RPA@PBEsol predicts that MoCo$_3$ (space group I4/mmm) (remark: doubtful: it includes the strain energy of another functional's geometry) has a formation energy per atom of 0.1 eV/atom. In the lab, MoCo3 (P63/mmc) shows a formation enthalpy of -21.2 kJ/mol (298 K, solid-electrolyte emf data).
DFT-PBEsol predicts that Cs$_2$Rb$_2$AgAuP$_2$ (space group C2) (+2.4% shear strain between [010] and [100]) has an electron band mass of 0.43 mₑ.
DFT-HSE06 predicts that Ti$_4$MoGeSi$_2$ (space group Imm2) (-2.4% biaxial strain in the (001) plane) has a cell volume per atom of 15 A^3/atom.
rMS-RPBEl predicts that MoAu$_4$ (space group C2/m) (-1% biaxial strain in the (010) plane) has a magnetic moment of 0.0 μB/atom.
DFT-r2SCAN gives Y$_2$Mo$_2$O$_7$ (space group Fd-3m) (+0.8% uniaxial strain along [001]) a ρ$_{calc}$ of 5.879 g/cc, a mean nearest-neighbour (NN) spacing of 2.081 Å, a distance from yttrium to the closest atom in its first coordination shell of 2.227 Å, a longest Y bond length in the first coordination shell of 2.475 Å and an average transverse strain of -0.229 %.
DFT-r2SCAN gives Ge$_6$Se$_5$Te (space group C2/m) (at 1 GPa) a unit-cell edge length a of 17.50 Å, a unit-cell parameter b of 3.964 Å, a unit cell dimension c of 8.190 Å, a ρ$_{calc}$ of 5.743 g/cc, a mean nearest-neighbour (NN) spacing of 2.682 Å and a distance from tellurium to the closest atom in its first coordination shell of 2.910 Å.
MVS predicts that USSe (space group Pnma) (+1.5% uniaxial strain along [100]) (remark: doubtful: the cells may be in different spin or electronic states, so their differences needn't come from the stated change) has a maximum site-projected spin moment of 2.048 Bohr magnetons.
DFT-r2SCAN gives Pd$_9$Pb$_2$Ge (space group P-3m1) a formation energy per atom of -0.3 eV/atom.
SCAN+rVV10 gives Zn$_2$In$_2$S$_2$Se$_3$ (space group P-3m1) a cell volume per atom of 23 A^3/atom.
PET-OMAD-S (machine-learned potential) predicts that Al$_4$P$_3$Bi (space group I-42m) (on the lattice of Ga4P3Bi) has a C44 of 46.40 GPa, a ν$_{VRH}$ of 0.295, a v$_L$ (polycrystal) of 5.641 km s⁻¹, a v$_t$ (polycrystal) of 3.043 km s⁻¹ and a Debye temperature derived from elastic moduli of 358.8 K.
DFT-PBEsol predicts that WAs (space group I4$_1$md) has a near-Fermi-level density of states (DOS, window half-width ≈ 0.2 eV) of 0.635 states/eV per atom and a Fermi velocity averaged over the Fermi surface of 4.110 10⁵ m/s.
MS2 gives ZrMnIrGe (space group F-43m) a formation energy per atom of -0.5 eV/atom.
DFT-PBEsol predicts that Sn$_5$Zn$_2$Se$_3$Te$_4$ (space group Imm2) has a formation energy per atom of -0.3 eV/atom.
HSEsol gives Sr2TiSnO6 (space group Fm-3m) a calculated minimum direct energy gap of 4.768 eV.
DFT-PBEsol gives NiGaSe$_2$ (space group P-4m2) (at 1.5 GPa) a cell volume per atom of 20 A^3/atom.
DFT-PBEsol predicts that cubic CaVO$_3$ (space group Pm-3m) (remark: doubtful) has a cell volume per atom of 11 A^3/atom.
DFT-r2SCAN predicts that CrFe$_2$Ru (space group P4mm) (remark: not the ground state) has a magnetic moment of 1.4 μB/atom.
DFT-HSE06 predicts that LaCu$_2$Ga$_2$ (space group P4/nmm) (on the lattice of LaRh2Ga2) has a calculated E$_{gap}$ of 0.0 eV.
HSE12s predicts that Sc$_2$Bi$_4$O$_9$ (space group C2/m) has a calculated minimum direct energy gap of 2.249 eV.
DFT-HSE06 gives RbTaP2O8 (space group C2/m) (+1% uniaxial strain along [001]) a unit-cell edge length a of 8.764 Å, a unit-cell parameter b of 5.216 Å, a unit cell dimension c of 8.677 Å, a ρ$_{calc}$ of 3.823 g/cc, a mean nearest-neighbour (NN) spacing of 1.683 Å and a distance from tantalum to the closest atom in its first coordination shell of 1.935 Å.
DFT-PBEsol gives ordered Hf$_{0.25}$Ti$_{0.75}$Se$_2$ (space group C2/m) (+0.75% biaxial strain in the (001) plane) (remark: doubtful: the average over energy may be far from the value at the Fermi level itself, and can even change the other way) a near-Fermi-level density of states (DOS, window half-width ≈ 0.4 eV) of 0.297 states/eV per atom.
DFT-HSE06 predicts that Sc$_3$ZrAu$_2$ (space group P4/mmm) has a cell volume per atom of 21 A^3/atom.
DFT-r2SCAN gives PbHfSiO$_5$ (space group C2/c) (+1.5% biaxial strain in the (100) plane) a hole effective mass (harmonic mean over directions) of 1.466 mₑ and a half-trace of the in-plane stress tensor (compression negative) of 4.482 GPa.
HISS predicts that Ta$_8$Ge (space group I4/mmm) has a cell volume per atom of 18 A^3/atom.
AM05 gives K$_2$CdTiO$_4$ (space group I-4) a calculated minimum direct energy gap of 3.330 eV.
DFT-r2SCAN gives Mg$_2$SnS$_4$ (space group Cmc2$_1$) a calculated minimum direct energy gap of 1.536 eV. As measured, Mg2SnS4 (orthorhombic, Pnma) has a band gap of 2.05 eV (approximate).
DFT-r2SCAN predicts that Sc$_2$PAlO$_6$ (space group R3) (remark: doubtful) has a hole effective mass (harmonic mean over directions) of 2.057 mₑ.
BEEF-vdW predicts that ordered Mg$_{0.5}$Zn$_{0.5}$Se (space group P4/mmm) has a formation energy per atom of -0.8 eV/atom.
MACE-MPA-0 (machine-learned potential) predicts that ZrBi$_2$Sb (space group Cmc2$_1$) has a formation energy per atom of -0.3 eV/atom.
MACE-MPA-0 (machine-learned potential) predicts that MnFe$_3$B$_4$ (space group Cm) has a total-energy difference E − E(ordered Pmm2) of -1.900 meV atom⁻¹.
DFT-PBEsol gives OsIn$_3$ (space group P4$_2$/mnm) an electron band mass of 0.54 mₑ.
DFT-HSE06 predicts that Cu$_3$Bi$_3$Te$_5$Se (space group Cm) (remark: doubtful) has a hole effective mass (harmonic mean over directions) of 0.531 mₑ.